Calculated properties

[HSE06] wurtzite BeO: calculated largest Eg near the Fermi energy = 9.533 eV, calculated HOMO-LUMO gap = 9.533 eV; vs measured: band gap 10.6 eV
[HISS+SOC] trigonal CsCaInBr6 (#149), K dopant on a Cs site, 1 in 6: calculated largest Eg near the Fermi energy = 4.567 eV, calculated HOMO-LUMO gap = 4.567 eV
[HSE06] ilmenite-type ZnSnO3 (R-3), Co substituting for Zn, 7.14% Co: calculated largest Eg near the Fermi energy = 2.562 eV, calculated HOMO-LUMO gap = 2.562 eV, total magnetization of the cell = 3 μ_B, largest single-site spin moment (m_max) = 2.696 μ_B; vs measured: undoped ZnSnO3 (R-3): optical gap 3.7 eV (at an unstated temperature, by optical absorption)
[HSE06] monoclinic Pb5SnS3Se3 (#6), neutral Sn-on-Pb antisite (site 2 of 5), 24-atom cell: calculated largest Eg near the Fermi energy = 0.471 eV, calculated HOMO-LUMO gap = 0.471 eV
[LDA] Hf3TiS5Se3, neutral Se vacancy (site 3 of 3) in a sheet, 36-atom cell (remark: doubtful: the moment doesn't fit the electron count, so bands are partly filled on this k-mesh): calculated largest Eg near the Fermi energy = 0.565 eV, calculated HOMO-LUMO gap = 0.000 eV
[TASK] NaLi2InF6 (R3), Pb substituting for Li (site 1 of 2), 1 in 8: calculated largest Eg near the Fermi energy = 5.976 eV, calculated HOMO-LUMO gap = 0.000 eV
[HSE06+D3(BJ)] triclinic InSb3S2Te4 (#1): calculated largest Eg near the Fermi energy = 0.458 eV, calculated HOMO-LUMO gap = 0.458 eV
[rVV10] monoclinic PtGeS2Se (#12), neutral Ge-on-Se antisite, 30-atom cell: calculated largest Eg near the Fermi energy = 0.625 eV, calculated HOMO-LUMO gap = 0.625 eV
[DD-PBE0] AgTaO3 (R-3c), Nb substituting for Ta, 1 in 8: calculated largest Eg near the Fermi energy = 2.953 eV, calculated HOMO-LUMO gap = 2.953 eV
[r2SCAN+SOC] tetragonal GaB4P4Sb (#82): calculated largest Eg near the Fermi energy = 1.197 eV, calculated HOMO-LUMO gap = 1.197 eV
[HSE06] orthorhombic SrPbSn2O6 (#44), neutral O vacancy defect (site 2 of 3), 30-atom cell: calculated largest Eg near the Fermi energy = 1.733 eV, calculated HOMO-LUMO gap = 1.733 eV
[OFR2] Si35C34O (P3): calculated largest Eg near the Fermi energy = 1.457 eV